Simulation summary

Task: estimate the PBEsol result for Ba2CoMoO6 in Fm-3m.
Answer: V/N 12.8 A^3/atom
In experiments on it, the volume is 13.22 Å³/atom (diffraction).

Task: estimate the PET-OMAD-S (machine-learned potential) result for AuAg in No. 166 (starting from the CuPt-type structure).
Answer: V/N 16.7 A^3/atom

Task: estimate the r2SCAN+rVV10 result for W2Mo2Te5SSe2 in No. 8.
Answer: ΔHf -0.39 eV/atom

Q: What does AM05 give for IrCo in R-3m (+0.8% uniaxial strain along [11-20]) (remark: not the ground state)?
A: The V/N is 12.4 A^3/atom.